HSE06 run on Th3Pb7Si6O25 [P3] finished: calculated E_g = 3.88 eV
HSE06 run on AgLuPbS3 [Cmc21] finished: calculated E_g = 2.24 eV
r²SCAN+rVV10 run on TiLaI6 [R3] finished: calculated E_g = 0.61 eV
PBE run on In3Zr [I4/mmm] finished: calculated E_g = 0.00 eV
HSE06 run on Cu4TiTe4 [Amm2] finished: calculated E_g = 0.00 eV
DD-r²SCANH run on KSiF5·H2O [Cm] finished: calculated E_g = 13.71 eV
r²SCAN run on ditungsten trinitride [P-4m2] finished: calculated E_g = 0.00 eV
r²SCAN+U run on V2MgF6 [P-31m] finished: calculated E_g = 3.30 eV
HSE06 run on ZnK2S2 [Ibam] finished: calculated E_g = 3.81 eV; vs observed: optical gap 3.9 eV (powder, diffuse reflectance)
r²SCAN run on CdCaB2O5 [P-1] finished: calculated E_g = 3.90 eV
r²SCAN run on TlNa3O2 [Pnma] finished: calculated E_g = 2.26 eV
r²SCAN run on EuSiF6 [P-31c] finished: calculated E_g = 1.58 eV